Calculated properties

Within optB86b-vdW, Mn3Fe4 [R-3m] is found to have a magnetization M of 1.56 μB per atom.

Within PBE+D3(BJ), Ge₅Si₂C₅ [Pm, No. 6] (remark: doubtful: it includes the strain energy of another functional's geometry) is found to have an E_form of 0.45 eV per atom.

Within EAM (force field), ω-zirconium(0001) [P6/mmm, No. 191] (11.5 Å thick) is found to have a surface energy σ of 1.68 J m-2. Experimentally, Zr (α (hcp), P63/mmc) has a mean surface energy of 1.9 J/m².

In₈AlGaP₂As₈ [Pm, No. 6] was studied in PET-OMat-S (machine-learned potential), where its average volume per atom equals 27.8 Å³ per atom.

A 2D sheet of 4H-gallium selenide (number of layers: 3) was studied in HSE06@PBE, where its theoretical lowest direct bandgap equals 1.973 eV. Experimentally, GaSe (P63mc) has a band gap of 2.3 eV (film, 3 layers, 77 K, scanning tunnelling spectroscopy).

Within PET-OMat-S (machine-learned potential), L12 CuPd₃ is found to have a polycrystalline shear wave velocity of 2.089 km s⁻¹ and a Debye temperature (elastic) of 287.4 K.

A neutral Ge-on-Se antisite in Ge3SSeTe [Cm] (24-atom cell) was studied in PBEsol, where its average outward displacement of the defect's nearest neighbors equals -0.124 angstrom and its greatest distance moved by any host atom equals 0.182 angstrom.

Within vdW-DF-cx, a 2D sheet of Mo₃SeS₅ [Cm, No. 8] (number of layers: 2) (remark: doubtful) is found to have an ionization energy of 5.18 eV.